Computed values

DFT (LDA) run on YCd₄O(BO₃)₃ [Cm] finished: V/N = 11.4 Å3/atom [expt.: volume 11.94 Å³/atom (293 K, diffraction)]
AM05 run on CsBi₃Se₅ [Pnma] finished: V/N = 33.0 Å3/atom [expt.: volume 32.86 Å³/atom (293 K, diffraction)]
OFR2 run on hcp hafnium [P6₃/mmc] finished: V/N = 21.8 Å3/atom [expt.: volume 22.38 Å³/atom (diffraction)]
PBE+D3 run on RbBa₂P₅O₁₅ [Pc] finished: V/N = 15.2 Å3/atom [expt.: volume 14.94 Å³/atom (173 K, diffraction)]
r2SCAN+D4 run on Er₂CdS₄ [Fd3̄m] finished: V/N = 24.6 Å3/atom [expt.: volume 24.42 Å³/atom (diffraction)]
r2SCAN0 run on Rb2In2(Te4O10)(TeO3)2 [P-1] finished: V/N = 17.6 Å3/atom [expt.: volume 17.27 Å³/atom (298 K, diffraction)]
optB86b-vdW run on 2-manganese tetraphosphide finished: V/N = 14.5 Å3/atom [expt.: volume 14.61 Å³/atom (diffraction)]
PBE+D3 run on magnesium tantalate [P4₂/mnm] finished: V/N = 11.5 Å3/atom [expt.: volume 11.38 Å³/atom (diffraction)]
r2SCANh run on Bi₄O₃(BO₃)₂ [P2₁/c] finished: V/N = 13.6 Å3/atom [expt.: volume 13.55 Å³/atom (diffraction)]
DFT (PBEsol) run on rock-salt KCl [Fm-3m] finished: V/N = 30.4 Å3/atom [expt.: volume 31.15 Å³/atom (diffraction)]
rVV10 run on NaSb [P2₁/c] finished: V/N = 30.2 Å3/atom [expt.: volume 29.80 Å³/atom (diffraction)]
r2SCAN-L run on perovskite barium zirconium sulfide finished: V/N = 25.0 Å3/atom
vdW-DF-cx run on vulcanite copper(II) telluride finished: V/N = 21.9 Å3/atom [expt.: volume 22.45 Å³/atom (diffraction)]
PET-OMATPES (a learned potential that was trained on r2SCAN), at its own relaxed structure and not DFT's run on rock salt magnesium sulphide [Fm3̄m] finished: V/N = 17.6 Å3/atom [expt.: volume 17.61 Å³/atom (diffraction)]
r2SCAN+D3 run on CsCl-type iron monoaluminide finished: V/N = 12.3 Å3/atom [expt.: volume 12.32 Å³/atom (diffraction)]
r2SCAN+D4 run on zinc aluminate spinel [Fd3̄m] finished: V/N = 9.3 Å3/atom [expt.: volume 9.46 Å³/atom (diffraction)]
r2SCAN+rVV10 run on forsterite (magnesium orthosilicate) finished: V/N = 10.2 Å3/atom [expt.: volume 10.37 Å³/atom (diffraction)]
BEEF-vdW run on vysotskite (palladium(II) sulfide) finished: V/N = 18.1 Å3/atom [expt.: volume 17.07 Å³/atom (diffraction)]
BEEF-vdW run on Heusler Pd₂HfAl [Fm3̄m] finished: V/N = 16.8 Å3/atom
HSEsol run on D023 ZrAl3 [I4/mmm] finished: V/N = 16.9 Å3/atom [expt.: volume 17.26 Å³/atom (diffraction)]
revPBE+D3 run on osmium diantimonide [Pnnm] finished: V/N = 21.0 Å3/atom [expt.: volume 21.26 Å³/atom (diffraction)]
revPBE+D3 run on tetragonal thallium monosulfide [I4/mcm] finished: V/N = 25.7 Å3/atom [expt.: volume 25.76 Å³/atom (diffraction)]
B3LYP run on antifluorite beryllium carbide finished: V/N = 6.7 Å3/atom [expt.: volume 6.77 Å³/atom (diffraction)]
DFT (PBE) run on PbFeO(BO₃) [Pnma] finished: V/N = 13.1 Å3/atom [expt.: volume 12.43 Å³/atom (diffraction)]
DFT (r2SCAN) run on Nd2Te3 [Pnma] finished: V/N = 33.1 Å3/atom [expt.: volume 31.72 Å³/atom (153 K, diffraction)]
rev-vdW-DF2 run on Nb2C [Pnma] finished: V/N = 14.0 Å3/atom
rev-vdW-DF2 run on palmierite-type barium orthovanadate finished: V/N = 15.8 Å3/atom [expt.: volume 15.88 Å³/atom (diffraction)]
BEEF-vdW run on LaPdBi [F4̄3m] finished: V/N = 28.8 Å3/atom
vdW-DF-cx run on scheelite-type lead(II) tungstate finished: V/N = 14.9 Å3/atom [expt.: volume 14.89 Å³/atom (diffraction)]
r2SCANh run on Fe2P-type Pd₂Ge finished: V/N = 14.9 Å3/atom
DFT (PBEsol) run on europium hexaboride [Pm3̄m] finished: V/N = 10.0 Å3/atom [expt.: volume 10.51 Å³/atom (diffraction)]
optB86b-vdW run on α-lanthanum dicarbide finished: V/N = 16.8 Å3/atom [expt.: volume 16.95 Å³/atom (diffraction)]